Calculated properties

Q: What does GGA-PBE give for zinc-blende CuF (remark: doubtful)?
A: The density of states within about 0.2 eV of the Fermi energy is 0.679 states/eV per atom.

Q: What does LAK give for Th$_{2}$P$_{2}$SeS (space group P2$_{1}$/m, monoclinic)?
A: The density of states within about 0.4 eV of the Fermi energy is 0.200 states/eV per atom.

Task: estimate the MACE-MPA-0 (machine-learned potential) result for InNbO$_{4}$ (space group P$\bar{4}$m2, tetragonal) (at 6 GPa).
Answer: mean atomic volume 11.2 Å³/atom
Experimentally, InNbO4 (P2/c) at ambient pressure has a volume of 11.96 Å³/atom (diffraction).

Q: What does vdW-DF-C09 give for MgCdZn$_{2}$O$_{4}$ (space group Pm, monoclinic)?
A: The electron band mass is 0.18 m₀.

Q: What does SevenNet-l3i5 (machine-learned potential) give for AlN (space group F$\bar{4}$3m, cubic)?
A: The ΔE$_{f}$ is -1.44 eV/atom.
When AlN (hexagonal, P63mc) is measured, the formation enthalpy is -318 kJ/mol (298 K).

Task: estimate the GGA-PBE result for TiTaNb2Co4 (space group Amm2) (+1.6% uniaxial strain along [001]).
Answer: density of states within about 0.2 eV of the Fermi energy 0.934 states/eV per atom

Q: What does DFT-LDA give for CuMgS2 (space group P-6m2) (remark: doubtful: it includes the strain energy of another functional's geometry)?
A: The ΔE$_{f}$ is -0.63 eV/atom.

Task: estimate the GGA-PBE result for YBi2FeO6 (space group R3).
Answer: ΔE$_{f}$ -1.76 eV/atom

Q: What does GW (G₀W₀@PBEsol) give for TiO$_{2}$ (anatase) (under uniaxial strain of -1.5% in the [001] direction)?
A: The computed minimum direct band gap is 3.929 eV.
In the lab, unstrained TiO2 (anatase, I41/amd) shows a smallest direct gap of 3.5 eV.

Task: estimate the MACE-MPA-0 (machine-learned potential) result for Ba$_{4}$Se$_{3}$O (space group Pm$\bar{3}$m, cubic).
Answer: longitudinal acoustic velocity (polycrystalline average) 3.915 km/s, transverse wave speed c$_{T}$ in a polycrystalline solid 2.259 km/s and Debye temperature derived from elastic moduli 230.2 K

Q: What does GGA-PBE give for TaVS$_{5}$ (space group Pm, monoclinic)?
A: The mean atomic volume is 22.2 Å³/atom.

Task: estimate the DFT-LDA result for CuAu-I ordered InGaAs$_{2}$ (space group P$\bar{4}$m2, tetragonal).
Answer: bulk modulus B$_{0}$ 65 GPa

Q: What does SevenNet-0 (machine-learned potential) give for AlInSb2 (space group F-43m)?
A: The mean atomic volume is 33.2 Å³/atom.

Q: What does HSE give for GaSc$_{3}$O$_{6}$ (space group R$\bar{3}$, rhombohedral)?
A: The computed band gap is 6.03 eV.

Task: estimate the PBE+D3 result for Cs2Sn2Cl3Br3 (space group P-4m2).
Answer: computed band gap 0.64 eV
Experiment gives CsSnCl1.5Br1.5 (alloy, Pm-3m) a band gap of 2.26 eV (diffuse reflectance).

Task: estimate the RPBE result for In$_{2}$GaPAs$_{2}$ (space group P3m1, trigonal) (remark: without LO-TO splitting).
Answer: highest-frequency Γ mode without LO–TO splitting 318 cm⁻¹